Calculated properties

| compound | space group | case | functional | remark | bulk modulus K [GPa] | experiment |
|---|---|---|---|---|---|---|
| SnMg4SiO8 | C2/m, no. 12 | - | MACE-MPA-0 (machine-learned potential) | - | 143 | - |
| AlGaNP | Pmm2, no. 25 | - | DFT (PBE) | - | 113 | - |
| Al3NPAs | P3m1, no. 156 | - | DFT-LDA | - | 96 | - |
| GeSi5 | P3m1 | - | PET-MAD-S 1.6 (machine-learned potential) | - | 84 | - |
| Ta2Zn2O7 | Fd-3m, no. 227 | - | MACE-MPA-0+D3(BJ) (machine-learned potential) | - | 146 | - |
| Mo2S3Te | Pmn21, no. 31 | - | PBE+D3(BJ) | - | 57 | - |
| Ti3SrBa2O9 | Pm, no. 6 | - | rigid-ion Morse (force field) | doubtful | 164 | - |
| AgSrSi3 | I4mm, no. 107 | - | DFT (PBE) | - | 72 | - |
| AlGaSc2O6 | P-6m2, no. 187 | - | MACE-MPA-0 (machine-learned potential) | - | 176 | - |
| Zn3HgSSe2Te | Pm | - | PET-OMAD-S (machine-learned potential) | - | 56 | - |
| Nb2TaP3 | P-6m2, no. 187 | - | r2SCAN meta-GGA | - | 198 | - |
| AlSc2N3 | Imm2, no. 44 | - | PET-OMat-S (machine-learned potential) | - | 150 | - |
| CuIr | R-3m, no. 166 | - | SevenNet-l3i5 (machine-learned potential) | - | 244 | - |
| Ga3PAs2 | Imm2, no. 44 | at the lattice parameters of In3PAs2 | DFT (PBEsol) | - | 20 | - |
| MoSeTe | P63mc, no. 186 | - | optB88-vdW | - | 43 | - |
| AlGa2Sb3 | P3m1, no. 156 | - | DFT (PBEsol) | - | 53 | - |
| BiTiO3 | Pm-3m, no. 221 | - | DFT (PBEsol) | - | 194 | - |
| Al2BAs3 | P3m1 | - | CHGNet 0.3.0 (machine-learned potential) | - | 63 | - |
| L12 Au3Ni | Pm-3m | - | DFT (PBE) | - | 158 | - |
| Al5P2As3 | Imm2, no. 44 | - | PET-MAD-S 1.6 (machine-learned potential) | - | 72 | - |
| AlGa2ScO6 | R3, no. 146 | - | DFT (PBE) | - | 190 | - |
| cubic SnRb2Br6 | - | - | DFT (PBE) | - | 10 | bulk modulus 13.3 GPa (Brillouin scattering / ultrasonics) |
| PtTe2 | P-3m1, no. 164 | - | PBE+D3(BJ) | - | 75 | - |
| NbTaSc2O8 | P1, no. 1 | - | MACE-MPA-0 (machine-learned potential) | - | 155 | - |
| Al3In3Lu2 | Pmm2, no. 25 | - | PET-OMAD-S (machine-learned potential) | - | 69 | - |
| Ag2Sc2TeSe3 | Fmm2 | - | r2SCAN meta-GGA | - | 49 | - |
| In4Al2As5Sb | P1 | - | PET-OMat-S+D3(BJ) (machine-learned potential) | - | 55 | - |
| BiSnNiAu | P3m1, no. 156 | - | MACE-MPA-0 (machine-learned potential) | - | 83 | - |
| PtHfSi | F-43m, no. 216 | - | DFT (PBEsol) | - | 177 | - |
| B4PAsSb2 | Cm, no. 8 | - | PET-OMAD-S (machine-learned potential) | - | 122 | - |
| FeBC | P63mc, no. 186 | - | PET-OMat-S (machine-learned potential) | - | 153 | - |
| PdPt3 | R-3m | - | MACE-MPA-0 (machine-learned potential) | - | 227 | - |